First-principles data

| crystal | space group | theory | remark | result | observed |
|---|---|---|---|---|---|
| CrFeAl12 | Amm2 | DFT (r2SCAN) | - | plasma frequency 3.09 eV; rms Fermi velocity 4.50 ×10⁵ m/s; resistivity times mean free path 25.0 ×10⁻¹⁶ Ω m²; lowest plasma frequency 2.78 eV; highest plasma frequency 3.54 eV; resistivity times mean free path along best axis 19.7 ×10⁻¹⁶ Ω m² | - |
| CeO(SeO4) | C2/c | DFT (r2SCAN) | - | distance to the next valence band 0.59 eV | - |
| Ca2P2Se6 | P2_1/c | DFT (r2SCAN) | - | electron mass (at 15° from the normal to the bc plane) 0.76 m_e; electron mass (at 15° from c) 2.4 m_e; electron mass (along b) 4.9 m_e | - |
| hulsite (Fe3O2(BO3)) | - | r²SCAN+U | - | largest spin moment within a sphere 4.01 μB | Fe3O2(BO3) (low-temperature charge-ordered ludwigite, doubled c, Pnma): ordered moment 4 μB (for Fe, 10 K, neutron powder diffraction) |
| BaLaPt4Ge4 | Pm | DFT (r2SCAN) | - | calculated band gap with spin-orbit coupling 0.00 eV | - |
| VNi2P3 | Pmc2_1 | DFT (r2SCAN) | - | absorption of a small sphere in water (400 to 700 nm) 12 μm²/μm³; absorption of a small sphere in water (700 to 1350 nm) 5.2 μm²/μm³ | - |
| CaIr4Ge2 | P4_2/mnm | DFT (r2SCAN) | - | permittivity at 633 nm (ε1) 8.6; permittivity at 633 nm (ε2) 24 | - |
| La10Ga3Bi3 | P-62m | DFT (r2SCAN) | - | quadrupole coupling size (Bi) 232 MHz; highest NQR line (Bi) 38.0 MHz | - |
| Ba2Mn2O5 | Pbam | r²SCAN+U | - | shear modulus 75.5 GPa; Young's modulus 187 GPa; Poisson ratio 0.24; density 6.08 g/cm³; hydrostatic bulk modulus 117 GPa; universal anisotropy index 0.06 | - |
| TbAg(C2O4)(SO4)·H2O | C2/m | GW (G₀W₀@r²SCAN) | 4f levels left out | calculated least direct gap 5.92 eV; quasiparticle weight at valence top 0.78; quasiparticle weight at conduction bottom 0.80 | - |
| Co2Fe3Sb(PO4)6 | P1 | r²SCAN+U | - | effective density of valence states at 300 K 3.4e+20 per cm³; distance to the next valence band of its spin 0.01 eV; distance to the valence top of the other spin 0.08 eV | - |
| KNa5Se3 | Cmcm | r²SCAN+rVV10 shifted to the HSE06 gap | - | refractive index at long wavelengths 1.94; electronic permittivity 3.75; refractive index at 589 nm 2.04; birefringence at long wavelengths 0.008; birefringence at 589 nm 0.012; Abbe number 10 | - |